First-principles data

[DFT (PBEsol)] BaGeO3 (space group P63/mmc): formation enthalpy = -2.3 eV atom⁻¹
[DFT (r2SCAN)] 1T-Se2Ti (space group No. 164), two-dimensional (2D) nanosheet, 2L: electron work function = 5.5 eV
[DFT (PBE)] AlInN2 (space group No. 160), V_N^{0} center (next to 1 Al), 28 atoms/cell: calculated widest band gap in the vicinity of the Fermi level = 1.836 eV, calculated HOMO-LUMO energy gap ΔE_HL = 0.000 eV [measured: Al0.5In0.5N (alloy, wurtzite, P63mc): optical gap = 2.56 eV (film, sputtered on sapphire, degenerate n-type 10^20-10^21 cm-3, Burstein-Moss shifted)]
[RPBE+D3] Cd2Mg3Te6Zn (space group No. 157) (remark: doubtful: it includes the strain energy of another functional's geometry): formation energy referenced to the P3m1 phases of MgZnTe2 and MgCdTe2 = -3.717 meV per atom
[DFT (r2SCAN)] WMoO6 (space group P4/n), neutral Mo vacancy, 32-atom cell: calculated widest band gap in the vicinity of the Fermi level = 0.472 eV, calculated HOMO-LUMO energy gap ΔE_HL = 0.472 eV
[PBE+U] CoSO (space group P3m1): calculated band gap = 0.0 eV
[AM05] Ba2BiO6Ta(010) surface (space group No. 12), 12.1 Å thick: electron affinity = 2.1 eV
[HSE06@PBE] thortveitite-type In2O7Si2(110) surface, 10.4 Å thick: calculated minimum vertical band gap = 4.283 eV
[DFT (PBE)] AlAs3In2(11-20) surface (space group No. 156), 6.4 Å thick: calculated band gap = 0.5 eV
[HSE06@PBE] MgN2Si(11-20) surface (space group No. 166), 8.5 Å thick: calculated minimum vertical band gap = 3.652 eV [measured: MgN2Si (Pna21): smallest direct gap = 6.35 eV (film, optical transmittance)]
[DFT (PBE)] MgCdZnTe3 (space group P3m1), (11-20) surface, 6.8 Å film: surface energy = 0.3 J m⁻²
[DFT-LDA] AlNiZr (space group No. 189): density of states within about 0.4 eV of the Fermi energy = 0.577 states/eV per atom
[DFT (r2SCAN)] thenardite (Na2SO4) (space group Fddd), neutral Na vacancy, 42-atom cell: total spin magnetic moment of the cell = 1 μ_B, maximum spin magnetic moment on a single atom = 0.072 μ_B
[DFT (PBEsol)] Be3CdS3Se (space group R3m), (11-20) surface, 7.2 Å film: average nearest-neighbour interatomic distance = 2.128 Å, distance between the top and bottom atomic planes of the slab = 6.921 Å, shortest interatomic distance = 2.022 Å
[DFT (PBE)] C40 Si2Ta(0001) surface, 11.0 Å thick: surface energy = 2.4 J m⁻²
[WC] InSn, (010) film, about 10 Å thick ({110} on the underlying cubic axes), with Cd for the outermost In (remark: doubtful): density of states within about 0.2 eV of the Fermi energy = 0.517 states/eV per atom
[hybrid DFT (HSE06)] Al4As5Ga2P (space group No. 156), Be_Al center (site 1 of 4), doped with 25% beryllium (remark: doubtful): calculated widest band gap in the vicinity of the Fermi level = 1.087 eV, total spin magnetic moment of the cell = 0.375 μ_B, maximum spin magnetic moment on a single atom = 0.075 μ_B
[PET-OMAD-S (machine-learned potential)] half-Heusler PtSbY(110) surface, 11.5 Å thick: surface energy = 1.3 J m⁻²
[rev-vdW-DF2] GeSSeSn (space group No. 26), two-dimensional (2D) nanosheet, 1 ML: formation enthalpy = -0.3 eV atom⁻¹
[DFT (PBEsol)] TaTe4, (110) film, about 9 Å thick, with Se for the outermost Te: average nearest-neighbour interatomic distance = 2.711 Å, vertical height h between the lowest and highest atoms = 7.956 Å, minimum distance d_min from a substitution site to any atom in the rest of the slab = 2.613 Å
[DFT (PBEsol)] Fe3Ni2 (space group No. 166): cell parameter a = 3.972 Å, c-axis length = 12.10 Å, theoretical density = 8.584 g/cm^3, average nearest-neighbour interatomic distance = 2.398 Å, shortest interatomic distance = 2.384 Å
[PET-OMat-S (machine-learned potential)] Si4TaTi(110) surface (space group No. 22), 4.1 Å thick: surface energy = 1.8 J m⁻²
[DFT (PBEsol)] SnGe2Si2 (space group Cm), neutral Si-on-Ge antisite (next to 3 Si and 1 Sn), 30-atom cell, from the pure elements: formation energy E_f = 0.1 eV
[revPBE] CdS2Se2Zn3(11-20) surface (space group No. 156), 8.0 Å thick (remark: doubtful: it includes the strain energy of another functional's geometry): surface energy = 0.2 J m⁻²